Calculations on SrMgGe [No. 216] with SevenNet-l3i5 (machine-learned potential) yield a mean atomic volume of 29.4 Å³/atom.
With PET-OMat-S (machine-learned potential), we obtain for ordered Zr0.5Ti0.5Ni [No. 6] (remark: doubtful) a mean atomic volume of 15.3 Å³/atom.
Experiment gives Sr2In2O5 (Ima2) a volume of 15.46 Å³/atom (diffraction). Calculations on brownmillerite Sr2In2O5 [Ima2] with PBE yield a mean atomic volume of 16.1 Å³/atom.
With PBEsol, we obtain for Sc2AlN3 [No. 164] a mean atomic volume of 10.2 Å³/atom.
Calculations on Ta4WC5 [No. 166] with PBEsol yield a mean atomic volume of 10.8 Å³/atom.
With GFN1-xTB (tight binding), we obtain for ordered Sn0.0625Ge0.5625Si0.375 [No. 156] a mean atomic volume of 23.8 Å³/atom.
With MACE-MPA-0 (machine-learned potential), we obtain for Hf2MoVO8 [No. 35] a mean atomic volume of 12.1 Å³/atom.
As measured, AgGaTe2 (I-42d) at ambient pressure has a volume of 29.51 Å³/atom (diffraction). With PBE, we obtain for AgGaTe2 [No. 123] (under 1 GPa) a mean atomic volume of 24.9 Å³/atom.